| Compound | Symmetry | System | Functional | Remark | Result | observed |
|---|---|---|---|---|---|---|
| Al3NiLu3Ge2 | P-62m, no. 189 | on the lattice of Y3NiAl3Ge2 | PBEsol+DMFT | - | largest lasting magnetic moment of any d shell in the paramagnetic regime 0.070 μ_B; max. instantaneous d moment 1.003 μ_B; ratio of the quasiparticle effective mass to the band mass 1.062 | - |
| CuPd | Pmmn, no. 59 | - | r2SCAN | - | Debye temperature from elastic wave velocities 307.7 K | - |
| MoV2O8 | C2/m, no. 12 | at 4 GPa | r2SCAN | - | cell volume per atom 12.2 Å3/atom | MoV2O8 (Cmm2) at ambient pressure: volume 13.18 Å³/atom (diffraction) |
| Ta4BC | P4/mbm, no. 127 | - | HSE06 | - | cell volume per atom 13.2 Å3/atom | - |
| Hf2Ni3Si4 | P-3m1 | - | r2SCAN | - | a 3.824 Å; length of lattice vector c 10.72 Å; density ρ 7.889 g/cm³; average nearest-neighbour interatomic distance 2.329 Å | - |
| LaNiO6Br | P312 | - | HSE06 | not the ground state | compression modulus 141 GPa | - |
| argon | Fm-3m, no. 225 | at 2 GPa | PBEsol+D3 | - | enthalpy relative to the bcc phase -12.95 meV per atom | - |
| Cs2S5 | C2/m | - | PET-OMAD-S (machine-learned potential) | - | compression modulus 19 GPa | - |
| Zr3PtNiMnAl3 | P-6 | - | PBEsol | - | modulus of rigidity (Hill average) 66.09 GPa; Young's modulus (Voigt–Reuss–Hill average) 173.4 GPa; elastic constant C11 238.4 GPa; elastic constant C12 94.44 GPa; elastic constant C13 132.4 GPa; elastic constant C33 187.2 GPa | - |
| AlScYN3 | Imm2, no. 44 | - | PET-OMAD-S+D3(BJ) (machine-learned potential) | - | E_f -1.71 eV per atom | - |
| LaFeC2 | Cc | on the lattice of CeFeC2 | r2SCAN | - | N(E) within ~0.2 eV of EF 0.359 states/eV per atom; spin polarisation in the vicinity of the Fermi level -48.47 %; max. atomic spin moment ms 1.298 μ_B | - |
| InAg2Gd | Fm-3m, no. 225 | +6.75% shear strain between [110] and [001] | HSE06 | - | magnetic moment 1.79 Bohr magnetons per atom | - |
| HfAg3 | Pm-3m | - | SevenNet-0 (machine-learned potential) | - | lowest optical phonon frequency at Γ (imaginary shown as negative) 97.55 cm^-1 | - |
| InPt3 | I4/mmm, no. 139 | +1.6% uniaxial strain along [110] | r2SCAN | - | average strain perpendicular to the loading direction -0.611 % | - |
| PtIrGe2Si2 | R-3m, no. 166 | - | MACE-MPA-0 (machine-learned potential) | - | cell volume per atom 17.0 Å3/atom | - |
| NiV4InSe8 | F-43m, no. 216 | - | r2SCAN | doubtful; without LO-TO splitting | top zone-centre optical mode 272 cm^-1 | - |
| zinc gallium oxide | Cmcm, no. 63 | - | r2SCAN | - | electron effective mass m* 0.23 m0 | - |
| ordered Mg0.2Hg0.8S0.6Te0.4 | R3m, no. 160 | - | PET-OMat-S (machine-learned potential) | - | cell volume per atom 30.3 Å3/atom | - |
| Ba5SrLa2Zn8 | I4/mmm | - | PBEsol | - | cell volume per atom 29.4 Å3/atom | - |
| InGa3BP5 | R3m | -2.25% biaxial strain in the (11-20) plane | GW (G0W0 from r2SCAN) | doubtful: the result may owe much to the strain of another method's geometry | computed bandgap 0.76 eV | - |
| FePd3Co2 | Pmm2, no. 25 | -0.5% uniaxial strain along [001] | PBEsol | - | magnetic moment 1.27 Bohr magnetons per atom | - |
| Ag3InAl2Se6 | I-4 | at 2 GPa | PBEsol | - | cell volume per atom 24.3 Å3/atom | - |
| In6CoLa | P4/mmm, no. 123 | - | HSE06 | - | cell volume per atom 24.1 Å3/atom | - |
| GaAl4Pt | P4/mmm, no. 123 | on the lattice of PtAl4Si | PBEsol | - | N(E) within ~0.2 eV of EF 0.277 states/eV per atom | - |